Formula & Symmetry & System & experiment & Method & Result \\
\hline
intermetallic Ca$_3$PtGa$_3$Sn$_2$ & P31m & neutral Sn on the Ga site, supercell of 27 atoms & - & r2SCAN & density of states within about 0.4 eV of the Fermi level 0.272 states/eV per atom \\
MnAu7 & I4/mmm & - & - & BLYP & density of states within about 0.4 eV of the Fermi level 0.425 states/eV per atom; largest spin moment on one atom 4.059 μB \\
In2GaAs2Sb & P-3m1 & Ge substituting for Ga, 1 in 4 & - & MS-B86bl & density of states within about 0.4 eV of the Fermi level 0.467 states/eV per atom \\
Ta3Pd & Cmmm & (100) surface, 5.2 Å film & - & PBEsol & work function 4.04 eV \\
strontium copper arsenide (SrCuAs) & P6$_3$/mmc & (11$\bar{2}$0) surface, film thickness 8.4 Å & - & r2SCAN & theoretical smallest direct gap 0.781 eV \\
Cd$_2$OS & I$\bar{4}$2d & - & - & LDA & volume 19.5 Å³/atom \\
YCoBN & P4/nmm & - & - & r2SCAN & density of states within about 0.4 eV of the Fermi level 0.313 states/eV per atom \\
rock-salt YSb & Fm-3m & - & volume 29.28 Å³/atom (diffraction) & r2SCAN & volume 30.0 Å³/atom \\